In3PAs2 in I-4m2 by PET-MAD-S 1.6 (machine-learned potential) (remark: without LO-TO splitting) → top zone-centre optical mode 295 1/cm
trigonal HfSi4C5 in P3m1 by SevenNet-0 (machine-learned potential) (remark: without LO-TO splitting) → top zone-centre optical mode 852 1/cm
orthorhombic Y3C in Immm by HISS (remark: without LO-TO splitting) → top zone-centre optical mode 395 1/cm
tetragonal B3As2Sb in P-4m2, cell parameters taken from B3P2Sb by PET-MAD-S 1.6 (machine-learned potential) (remark: without LO-TO splitting) → top zone-centre optical mode 820 1/cm
YZn2Si in Amm2 by DFT (PBEsol) (remark: without LO-TO splitting) → top zone-centre optical mode 391 1/cm
tetragonal Au5GeSb in P4/mmm by DFT (PBEsol) (remark: without LO-TO splitting) → top zone-centre optical mode 171 1/cm
Ta3CuAl2 in P2/m by PET-OMat-S (machine-learned potential) (remark: without LO-TO splitting) → top zone-centre optical mode 335 1/cm
tetragonal ZrV3Ru4 in P4/mmm by MACE-MPA-0 (machine-learned potential) (remark: without LO-TO splitting) → top zone-centre optical mode 270 1/cm
orthorhombic MoV3C4 in Pmm2 by PET-OMat-S (machine-learned potential) (remark: without LO-TO splitting) → top zone-centre optical mode 667 1/cm
wurtzite BeS in P63mc, at 3 GPa by DFT (PBEsol) (remark: without LO-TO splitting) → top zone-centre optical mode 630 1/cm
rhombohedral CdSiBr6 in R-3 by r²SCAN+D3(BJ)-ATM (remark: without LO-TO splitting) → top zone-centre optical mode 302 1/cm
orthorhombic cesium peroxide (CsO) in Cmce, ε = +2.25% along [010], all other strain components zero by DFT (PBEsol) (remark: without LO-TO splitting) → top zone-centre optical mode 833 1/cm; vs measured: unstrained CsO (Immm): highest zone-centre phonon = 742 cm⁻¹ (by Raman scattering)